DFT results

Q: What does TM give for a sheet of CeH2P2O6 [P-3m1] (3 layers)?
A: The calculated band gap is 1.43 eV.

Q: What does HISS give for a (110) slab of Ti-Ta-Pt-Al compound TiTaPtAl3 [Amm2] (d_slab = 8.2 Å)?
A: The calculated band gap is 0.00 eV.

Q: What does LDA give for K2PdS2 [Cmc21]?
A: The calculated band gap is 1.02 eV.

Q: What does r2SCANh give for silver gold indium oxide (AgAu3In4O8) [R-3m]?
A: The calculated band gap is 1.21 eV.

Task: estimate the HSE06 result for a (001) slab of scandium iron telluride (Sc4FeTe) [C2/c] (d_slab = 5.1 Å).
Answer: calculated band gap 0.00 eV

Q: What does HSEsol give for Ge2Bi2Se5 [Cm]?
A: The calculated band gap is 0.59 eV.

Q: What does HSE06 give for a (001) slab of rubidium calcium bromide (Rb2CaBr4) [C2/m] (d_slab = 8.1 Å)?
A: The calculated band gap is 5.03 eV.

Task: estimate the HSE06 result for Pt2AgZn2 [P4/mbm].
Answer: calculated band gap 0.00 eV

Q: What does HSE06 give for Co2NiPt3Si6 [Pm]?
A: The calculated band gap is 0.00 eV.

Q: What does BEEF-vdW give for the Sr-Rh-Au compound Sr8RhAu2 [C2/m]?
A: The calculated band gap is 0.00 eV.

Q: What does r2SCAN+SOC give for a (100) slab of ScGeTe [P4/nmm] (d_slab = 13.4 Å)?
A: The calculated band gap is 0.00 eV.

Task: estimate the HSE06 result for a (001) slab of Nb-Rh compound NbRh [P2/m] (d_slab = 11.3 Å).
Answer: calculated band gap 0.00 eV
In experiments on bulk NbRh (phase not stated), the band gap is 0 eV (a metal, no gap).

Q: What does HSE03 give for a (001) slab of La-Au compound La2Au [Pnma] (d_slab = 18.8 Å)?
A: The calculated band gap is 0.00 eV.

Q: What does HSE12s give for a (10-10) film of Ta2W9Mo (about 8 Å thick ({211} on the underlying cubic axes))?
A: The calculated band gap is 0.00 eV.

Task: estimate the HSE06 result for Ag2CdHg3Al2S8 [C2].
Answer: calculated band gap 1.55 eV

Task: estimate the HSE06 result for tin cadmium mercury selenide (SnCd2HgSe4) [I-4].
Answer: calculated band gap 1.08 eV

Task: estimate the HISS+SOC result for a (010) slab of indium gallium aluminum antimonide (InGa4AlSb6) [Cm] (d_slab = 13.1 Å).
Answer: calculated band gap 1.27 eV

Task: estimate the N12-SX result for zinc cadmium telluride (ZnCd3Te4) [P-43m].
Answer: calculated band gap 1.64 eV

Task: estimate the r2SCAN result for a (110) slab of VW2Ge3Si3 [I4mm] (d_slab = 4.6 Å).
Answer: calculated band gap 0.00 eV

Q: What does rSCAN give for the (100) surface of Al2BP2As [I-4m2] (9.1 Å film) (remark: doubtful: the gap is so narrow that the bands may be crossed or inverted)?
A: The calculated band gap is 0.08 eV.

Q: What does LDA give for tantalum telluride (TaTe2) [Cm]?
A: The calculated band gap is 0.00 eV.
Measurements on TaTe2 (C2/m) find a band gap of 0 eV (metallic, no gap).

Task: estimate the HSE06 result for a (100) slab of Ga-Sn-Bi compound Ga2Sn2Bi [P4/mbm] (d_slab = 4.3 Å).
Answer: calculated band gap 0.00 eV

Q: What does PBEsol give for the (10-10) surface of MgYNi2Si2 [P-3m1] (13.9 Å film)?
A: The calculated band gap is 0.00 eV.

Q: What does HSE06 give for cobalt germanide (Co7Ge3) [C2/m]?
A: The calculated band gap is 0.00 eV.